Computed values

Al2PAs [P-4m2]
functional: RPBE
computed VBM–CBM gap: 1.37 eV

Pb3SeO6 [Cmcm]
functional: rev-vdW-DF2
computed VBM–CBM gap: 1.77 eV

ZnMg3O4 [Cmmm]
functional: revPBE
computed VBM–CBM gap: 3.49 eV

HfSc2MgO6 [P-3m1]
functional: HSE03
computed VBM–CBM gap: 4.46 eV

PHF2 [P2_12_12_1]
functional: rev-vdW-DF2
computed VBM–CBM gap: 3.34 eV

CdI2-type HfS2, -2% (0001) biaxial strain
functional: HSE03
computed VBM–CBM gap: 1.27 eV
observed: unstrained HfS2 (1T, CdI2-type, P-3m1): band gap 1.99 eV (300 K, optical absorption)

MgCdZnO3 [Imm2], -3% uniaxial strain along [100]
functional: WC
computed VBM–CBM gap: 0.61 eV

AlRh4Zr2Sb [R-3m], +2% equibiaxial strain in (0001), other strain components zero
functional: r2SCAN meta-GGA
computed VBM–CBM gap: 0.00 eV

SnGe2N4 [R3m]
functional: HSE06@PBE
computed VBM–CBM gap: 2.12 eV

beta-Si3N4 [P6_3/m]
functional: HSE06@PBE
computed VBM–CBM gap: 5.73 eV
observed: Si3N4 (amorphous): band gap 5.0 eV (approximate value)

Mo2W2S7Se [P3m1]
functional: HSE03
computed VBM–CBM gap: 1.13 eV

LaCsSeTe [Pmm2]
functional: PBE0
computed VBM–CBM gap: 3.33 eV

NbTiCa2O6 [P4/mmm], lattice parameters set to Sr2TiNbO6 values
functional: SCAN
computed VBM–CBM gap: 0.00 eV

NbSe2, 2D sheet, strained +2.4% along both in-plane axes
functional: RPBE
computed VBM–CBM gap: 0.00 eV

Cu2PF [R-3m], pressure: 6 GPa
functional: PW91
computed VBM–CBM gap: 0.00 eV

W2AlN3 [Immm], at 4 GPa
functional: DFT (PBE)
computed VBM–CBM gap: 0.00 eV